First-principles data

ordered In0.8Ga0.2Sb (space group R3m, #160) was studied in PET-OMAD-S (machine-learned potential), where its volume per atom equals 33.4 Å³ per atom.
GaAlPSb (space group R3m) (+3% biaxial strain in the (10-10) plane, other dimensions held) was studied in DFT (PBEsol), where its strain energy per atom equals 20.58 meV/atom and its direction-averaged in-plane stress σ_ip (positive for tension) equals 4.230 GPa.
Within DFT (r2SCAN), rock-salt tin selenide (space group Fm-3m, #225) (-1% biaxial strain parallel to (001)) is found to have a volume per atom of 26.6 Å³ per atom. In the lab, unstrained SnSe (Fm-3m) shows a volume of 27.27 Å³/atom (diffraction).
Within DFT (PBEsol), Zr3Si3N8 (space group R-3m, #166) (ε_[11-20] = +1.5%, uniaxial) (remark: doubtful) is found to have a harmonic average of the effective mass of holes over crystal directions of 0.612 m_e.
SrZn2N2 (space group P2/m, #10) (+1.6% strain along the [100] axis, no transverse cell relaxation) was studied in PET-MAD-S 1.6 (machine-learned potential), where its strain energy per atom equals 1.510 meV/atom and its σ_uniaxial (tensile > 0) equals 2.011 GPa.
Within DFT (LDA), Y2InGaO6 (space group P-6m2, #187) is found to have a harmonic average of the effective mass of holes over crystal directions of 1.127 m_e.
Within DFT (LDA), Cr3GaP (space group Pm-3m, #221) is found to have a bulk modulus of 117 GPa.
Ga2AlSbAs2 (space group I-4m2, #119) was studied in DFT (PBE), where its min. optical phonon freq. at Γ (imag. as negative) equals 57.97 cm^-1.
A two-dimensional structure of WS2 (tungsten disulfide) (uniaxially strained by +4.5% along a shortest lattice vector, transverse dimensions unchanged) was studied in DFT (PBE), where its valence band maximum below the vacuum level equals 5.57 eV.
Within rigid-ion Morse (force field), BaSrZr2O6 (space group P4/mmm, #123) (ε_[100] = +1.6%, uniaxial) is found to have a strain energy per atom of 3.917 meV/atom and a σ_uniaxial (tensile > 0) of 5.220 GPa.
PdNiGeSi (space group Pmc2_1, #26) (ε_[100] = +2.4%, uniaxial) was studied in DFT (PBE), where its density of states within about 0.2 eV of the Fermi energy equals 0.240 states/eV per atom.
ZrAg (space group Pm-3m) was studied in DFT (LDA), where its formation enthalpy equals -0.03 eV per atom.